Computed values

Within DD-RSH-CAM, BaVSbO₆ (P312) is found to have a computed minimum vertical band gap of 4.462 eV and an optical transition energy (median) of 9.477 eV.

ZrTeSe₄ (C2/m) was studied in evGW0@r²SCAN, where its computed minimum vertical band gap equals 0.992 eV.

sulphur (P2₁/c) (pressure: 3 GPa) was studied in GW (G0W0 from r²SCAN), where its computed minimum vertical band gap equals 3.362 eV.

Within rVV10, C4H4Cl2 (P-1) (at 6 GPa) is found to have a computed minimum vertical band gap of 1.822 eV.

indium sesquioxide (C2/m) (pressure: 10 GPa) was studied in SCAN+rVV10, where its computed minimum vertical band gap equals 1.486 eV. Measurements on In2O3 (cubic, Ia-3) at ambient pressure find a band gap of 2.8 eV.

Within rev-vdW-DF2, PbIBr2 (C2/m) is found to have a computed minimum vertical band gap of 0.429 eV.

CaBiSe₂Br (C2/m) ((001)-plane biaxial strain: -1.5%) was studied in hybrid DFT (HSE06), where its computed minimum vertical band gap equals 2.667 eV.

Within PBEsol0, KLuO₂ (P6₃/mmc) is found to have a computed minimum vertical band gap of 5.919 eV.

C8H4N2S2 (P21/c) was studied in HSE06+D3(BJ), where its computed minimum vertical band gap equals 3.786 eV and its m_h* (harmonic average over directions) equals 2.330 mₑ.

SnCl3Br (Pmn21) (at 2 GPa) was studied in DD-r²SCANH, where its computed minimum vertical band gap equals 5.675 eV.

RbAu₂PSe₄ (I222) ((001)-plane biaxial strain: +2.25%) was studied in DD-r²SCANH+SOC, where its computed minimum vertical band gap equals 2.809 eV.

gold tribromide (P2₁/c) (at the lattice parameters of AuCl₃) was studied in GW (G0W0 from r²SCAN), where its computed minimum vertical band gap equals 1.430 eV.

BiF4 (P1) was studied in rev-vdW-DF2 (remark: doubtful: it relaxed to a cell whose proportions differ from the given one's by over 8%), where its computed minimum vertical band gap equals 1.227 eV.

Within DFT (r2SCAN), ordered Mg₀.₅Hg₀.₅Te (Pmn2₁) is found to have a computed minimum vertical band gap of 0.963 eV.

Within vdW-DF2, BaSrSnO₄ (Cmcm) is found to have a computed minimum vertical band gap of 2.779 eV.

Li2MgI4 (Cmmm) was studied in r²SCAN0, where its computed minimum vertical band gap equals 5.572 eV.

K₄Na₂SbBi (P6̄m2) (-1.2% axial strain in the [11̄00] direction) was studied in hybrid DFT (HSE06), where its computed minimum vertical band gap equals 0.585 eV, its E(ε) − E(0) equals 0.576 meV per atom and its applied uniaxial stress (σ > 0 for tension) equals -0.352 GPa.

Within DFT (LDA), Mn2GeSe4 (I-42m) (-2.4% uniaxial strain along [001], other dimensions held) is found to have a computed minimum vertical band gap of 0.975 eV.

RbAgSiCl6 (P312) (at 2 GPa) was studied in DD-r²SCANH, where its computed minimum vertical band gap equals 6.091 eV and its optical transition energy (median) equals 13.23 eV.

ordered Cd₀.₅Zn₀.₅Se₀.₇₅Te₀.₂₅ (P3m1) was studied in DFT (r2SCAN), where its computed minimum vertical band gap equals 0.350 eV.

Ga2STe2 (Imm2) (-0.75% biaxial strain in the (100) plane) was studied in hybrid DFT (HSE06), where its computed minimum vertical band gap equals 2.365 eV, its E(ε) − E(0) equals 0.933 meV per atom and its average in-plane normal stress (+ tensile, − compressive) equals -0.543 GPa.

C4H20B4Cl2N2O6 (P-1) (at 1 GPa) was studied in HSE06+D3, where its computed minimum vertical band gap equals 5.411 eV.

bismuth triselenide (P31c) (biaxially strained by +2% in the (101̄0) plane, cell otherwise fixed) was studied in PBEsol+D3(BJ), where its computed minimum vertical band gap equals 0.902 eV. In the lab, unstrained Bi2Se3 (rhombohedral tetradymite, R-3m) shows a band gap of 0.22 eV (10 K, luminescence).

Within hybrid DFT (HSE06), KNaSe (P4/nmm) is found to have a computed minimum vertical band gap of 3.020 eV.

Within DFT (LDA), FeNb₂S₆ (Cm) (-0.8% axial strain in the [010] direction) is found to have a computed minimum vertical band gap of 1.147 eV.

Within HSE06+D3(BJ), C₂H₆N₁₀O₂ (P1̄) (pressure: 4 GPa) is found to have a computed minimum vertical band gap of 4.437 eV.

Within DD-r²SCANH, CH₇N₇O₄ (Pc) (pressure: 2 GPa) is found to have a computed minimum vertical band gap of 5.431 eV.

BiGaO₃ (P4mm) was studied in rev-vdW-DF2, where its computed minimum vertical band gap equals 2.716 eV.

Li4NiPtSe4 (Cm) was studied in evGW0@PBEsol, where its computed minimum vertical band gap equals 1.439 eV.

indium tungstate (Pbcn) ((001)-plane biaxial strain: +3%) was studied in DFT (r2SCAN), where its computed minimum vertical band gap equals 4.957 eV.

Within hybrid DFT (HSE06), Ga4Al3Sb4As3 (Imm2) is found to have a computed minimum vertical band gap of 1.136 eV and a m_h* (harmonic average over directions) of 0.162 mₑ.

AlBP₂ (R3m) was studied in r²SCAN+rVV10, where its computed minimum vertical band gap equals 1.566 eV.